Computed values

With M05, we obtain for ZnPbHg6S8 (space group Pm) a calculated E_g (direct) of 2.644 eV.
With vdW-DF-cx, we obtain for CsRb2Ag3As2 (space group R-3m) (-4.5% biaxial strain in the (0001) plane) a calculated E_g (direct) of 1.192 eV.
Calculations on Cd5SSeTe3 (space group R3m) (under biaxial strain of +4.5% in the (0001) plane, other dimensions fixed) with HSE06 yield a calculated E_g (direct) of 0.977 eV, a strain energy per atom of 34.80 meV per atom and a direction-averaged in-plane stress σ_ip (positive for tension) of 3.723 GPa.
Calculations on HgCu2SiO4 (space group Pmn21) with HSE06 yield a calculated E_g (direct) of 0.231 eV.
Calculations on ScO2 (space group C2/m) (under biaxial strain of +1.2% in the (001) plane) with HSE06 yield a calculated E_g (direct) of 5.457 eV, a strain energy per atom of 2.915 meV per atom and a direction-averaged in-plane stress σ_ip (positive for tension) of 3.633 GPa.
With DD-r²SCANH, we obtain for C8H4N2S2 (space group P21/c) a calculated E_g (direct) of 4.876 eV.
With r²SCAN, we obtain for zircon (ZrSiO4) (under biaxial strain of +2% in the (110) plane) a calculated E_g (direct) of 5.373 eV.
With HSE12s, we obtain for Sb4Ta2O11 (space group P-1) a calculated E_g (direct) of 3.819 eV.
With SCAN, we obtain for Bi2Ca2SrBaO (space group I4mm) (at the lattice parameters of BaSrCa2Sb2O) a calculated E_g (direct) of 0.738 eV.
Calculations on C26H16O2 (space group P21/c) with SCAN0 yield a calculated E_g (direct) of 3.375 eV.
With GW (G0W0 from PBE), we obtain for CO2 phase I (at p = 3 GPa) a calculated E_g (direct) of 10.63 eV.
With HSE06@PBE, we obtain for a 2D slab of Zr3TeSeS4 a calculated E_g (direct) of 2.175 eV.
With HSE06+D3(BJ), we obtain for anorpiment (As2S3) (at p = 1 GPa) a calculated E_g (direct) of 2.766 eV, a m_h* (harmonic average over directions) of 1.163 m₀ and a median optical transition energy E_med of 5.966 eV. In experiments on As2S3 (phase not stated) at ambient pressure, the smallest direct gap is 2.8 eV (single crystal, absorption).
With HSE06+D3, we obtain for C2H9N4O4P (space group Cc) a calculated E_g (direct) of 6.595 eV.
Calculations on Sr3AsClBr2 (space group P4/mmm) (under biaxial strain of -0.5% in the (001) plane) with r²SCAN yield a calculated E_g (direct) of 1.832 eV.
With WC, we obtain for Mg2Pb2SSe3 (space group P4mm) (under biaxial strain of +3% in the (110) plane) a calculated E_g (direct) of 1.089 eV.
Calculations on ScInNa2Se4 (space group I-4) with HSE06 (remark: doubtful: it relaxed to a cell whose proportions differ from the given one's by over 8%) yield a calculated E_g (direct) of 3.426 eV.
With HSE06, we obtain for Zn2Mg3Se2Te3 (space group Imm2) a calculated E_g (direct) of 2.652 eV.
With PBEsol, we obtain for Ge4STe3 (space group R3m) (-0.5% biaxial strain in the (0001) plane) (remark: doubtful: the gap is so narrow that the bands may be crossed or inverted) a calculated E_g (direct) of 0.169 eV.
Calculations on B6NP4As (space group P3m1) with HSE06 yield a calculated E_g (direct) of 1.102 eV.
Calculations on C2N2S (space group Pbca) (+1% biaxial strain in the (100) plane) with HSE06+D3(BJ) yield a calculated E_g (direct) of 4.975 eV.
With HSEsol, we obtain for YSbSe3 (space group Cc) a calculated E_g (direct) of 1.160 eV.
With GFN1-xTB (tight binding), we obtain for ZrSe3 (space group P21/m) (remark: doubtful: it relaxed to a cell whose proportions differ from the given one's by over 8%) a calculated E_g (direct) of 0.455 eV.
With rMS-RPBEl, we obtain for GaAlSc3N5 (space group Imm2) a calculated E_g (direct) of 1.393 eV.
Calculations on Zr4N2O5 (space group I4cm) (under biaxial strain of +1% in the (110) plane) with HSE06 yield a calculated E_g (direct) of 3.776 eV.
Calculations on K2S3 (space group Cmc21) (uniaxial strain ε = +0.8% along [100]) with HSE12 yield a calculated E_g (direct) of 2.834 eV.
With evGW@r²SCAN, we obtain for ZnSnAsP (space group I212121) a calculated E_g (direct) of 1.175 eV.
Calculations on rutile SnO2 (space group P42/mnm) (+1.6% uniaxial strain along [110], other dimensions held) with HISS yield a calculated E_g (direct) of 4.208 eV, a strain energy per atom of 4.171 meV per atom and an applied uniaxial stress (σ > 0 for tension) of 7.001 GPa. Experiment gives unstrained SnO2 (rutile, P42/mnm) a band gap of 3.7 eV.
With HSE06, we obtain for delafossite InAgO2 (space group R-3m) (under biaxial strain of -1% in the (11-20) plane) a calculated E_g (direct) of 2.622 eV, a strain energy per atom of 2.646 meV per atom and a direction-averaged in-plane stress σ_ip (positive for tension) of -2.706 GPa. Measurements on unstrained InAgO2 (3-layer polytype, R-3m) find a smallest direct gap of 3.0 eV (powder, diffuse reflectance).
Calculations on Ta2Se5 (space group C2/c) with evGW0@r²SCAN (remark: doubtful) yield a calculated E_g (direct) of 0.630 eV.
Calculations on Al5GaPBi2Sb3 (space group Cm) with r²SCAN yield a calculated E_g (direct) of 0.545 eV.
Calculations on CdAs2 (space group I4122) (under biaxial strain of +0.8% in the (100) plane) with HSE06 yield a calculated E_g (direct) of 1.477 eV, a strain energy per atom of 0.467 meV per atom and a direction-averaged in-plane stress σ_ip (positive for tension) of 0.454 GPa.